How well do first-principles methods describe PbRe2O6 (R-3m)?

### Lattice constant a
| source | value | notes |
|---|---|---|
| PBE | 10.61 Å | calculated |
| lab | 10.37 Å | rhombohedral phase I, 300 K, hexagonal setting, powder XRD |

### Lattice constant c
| source | value | notes |
|---|---|---|
| PBE | 11.31 Å | calculated |
| lab | 11.118 Å | rhombohedral phase I, 300 K, hexagonal setting, powder XRD |